Calculated properties

Calculations on MgHf3 (111) (space group Pm-3m) with DFT-r2SCAN yield an E_surf of 1.76 J/m^2.

With r2SCAN+rVV10, we obtain for Hf2TcPd (space group Fm-3m) a net spin moment of 0.00 μB per atom.

Calculations on Zn2SiO4-III (space group Pnma) with G0W0 from r2SCAN yield a computed difference between the direct and fundamental G0W0 band gaps without excitonic effects of 0.00 eV.

With DFT-r2SCAN, we obtain for TaW5 (space group Cmmm) a net spin moment of 0.00 μB per atom.

Calculations on the dilute limit of Re doping in Ta2Nb3C4 (space group C2/m) with DFT-r2SCAN yield an enthalpy of solution of Re of 1.23 eV, a rhenium solution energy E_sol at saturation of 1.57 eV and a misfit volume of Re of -2.6 Å3.

Calculations on corundum-type Ti2O3 (space group R-3c) with HSE06 with spin-orbit coupling yield an offset of the lowest direct bandgap above the fundamental bandgap (HSE06 hybrid functional with spin–orbit interaction) of 0.09 eV and a HSE06 band gap reduction due to spin-orbit coupling of 0.02 eV.

With r2SCAN+rVV10, we obtain for a neutral S monovacancy in Zr2PS2 (space group R-3m) a change in net magnetic moment per vacancy of 0.00 Bohr magnetons.

With DFT-r2SCAN, we obtain for YPd4 (space group Imma) an E_form of -0.67 eV/atom.

With DFT-r2SCAN, we obtain for Sc4As3Se (space group Cmmm) a K_0 of 91 GPa.

Calculations on Hf3GeO8 (space group I-42m) (start: r²SCAN) with GW (G0W0 from r2SCAN) yield a computed bandgap energy of 6.92 eV.

Calculations on interstitial Ni in ZnInAsSe (space group R3m) with r2SCAN+rVV10, against HSE06's band edges yield a donor ionization energy ΔE_D from the conduction band edge of 0.34 eV and a depth of the defect's deepest level from the nearer band edge of 0.34 eV.

With r2SCAN+rVV10, we obtain for alpha-GeTe (space group R3m) a computed bandgap energy of 0.51 eV. Experimentally, GeTe (R3m) has a band gap of 0.6 eV (distorted rock salt).

With r2SCAN+U+rVV10, we obtain for Ti4TaO8 (20-1) (space group C2/m) an E_surf of 0.87 J/m^2.

With DFT-r2SCAN, we obtain for Ti3InC (space group Cmcm) (NM calculation) a volume per atom of 15.5 Å3/atom.

With r2SCAN+rVV10, we obtain for Al2SbAs (space group P-4m2) an average surface energy of the equilibrium crystal shape of 0.82 J/m^2, a percentage area of the main crystallographic form in the equilibrium habit of 64 %, a flatness of the Wulff construction of 1, an elongation of the crystal's equilibrium form of 1, an equilibrium crystal shape (ECS) sphericity Ψ of 0.92 and a formation energy of a 5 nm nanoparticle of -0.212 eV/atom.

With HSE06, as a correction to r2SCAN, we obtain for LaY3O6 (111) (space group Ia-3) an E_vac − E_C (HSE06) of 0.93 eV and a HSE06 E_vac − E_VBM at the most stable surface of 6.44 eV.

Calculations on hexagonal GdInO3 (carriers: electrons) with HSE06 with spin-orbit coupling where it matters, at 300 K (remark: without spin-orbit coupling) yield a conduction-band DOS effective mass from HSE06 of 0.31 m_e.

Calculations on BaS3 (201) (space group P2_12_12) with r2SCAN+rVV10 yield an E_surf of 0.46 J/m^2.

With DFT-r2SCAN, we obtain for VMo4Si3 (space group I4/mcm) a net spin moment of 0.00 μB per atom.

With DFT-HSE06, we obtain for Sr2Ca(PO4)2 (space group R-3m) a computed bandgap energy of 7.41 eV.

With the study of adsorption in HSE06 (starting from r2SCAN's structures), we obtain for La2Ag5Al5 (001) (space group Pmmm) a HSE06 adsorption energy of COOH of -1.83 eV, a HSE06 adsorption energy difference (COOH minus HCOO) of 1.349 eV and a HSE06 adsorption energy of HCOO of -3.18 eV.

With HSE06+D3, we obtain for AgIn3As2Te2 (space group C2) a volume per atom of 29.8 Å3/atom.

Calculations on CrMoO4 (space group Cmmm) with DFT-r2SCAN yield a K_0 of 247 GPa.

Calculations on Pr2CuGa3 (space group P6/mmm) with DFT-r2SCAN (remark: 4f moments left out) yield a net spin moment of 0.00 μB per atom.

Calculations on Sr2LaFe3O9 (space group P-3m1) with DFT-r2SCAN yield a rigidity modulus of 96 GPa and a Young's modulus of 245 GPa.

With DFT-HSE06, we obtain for MgZn2As2 (space group P-3m1) a computed E_g^dir of 1.57 eV and a bandgap calculated with spin–orbit coupling (SOC) of 0.58 eV.

With r2SCAN+rVV10, we obtain for LaGaTe2 (space group P21/m) an E_form of -1.26 eV/atom.

Calculations on Co5Al3 (space group Cmmm) with DFT-r2SCAN yield a volume per atom of 11.4 Å3/atom.

Calculations on MgTi (space group Cmme) with DFT-PBEsol yield a crystallographic density D_x of 3.15 g/cm^3, an energy above the convex hull of competing phases of 38 meV atom⁻¹ and a density of states at the Fermi level of 0.55 per eV per atom.

Calculations on rhombohedral Al4C3 with r2SCAN+D4 yield a net spin moment of 0.00 μB per atom.

With DFT-r2SCAN, we obtain for Pd5Ge (space group C2/m) a K_0 of 170 GPa.

With DFT-r2SCAN, we obtain for CaBe2Ge2-type LaIr2Si2 a crystallographic density D_x of 10.93 g/cm^3, an energy above the convex hull of competing phases of 22 meV atom⁻¹, a cohesive energy (E_coh) of 6.61 eV/atom and a density of states at the Fermi level of 0.54 per eV per atom.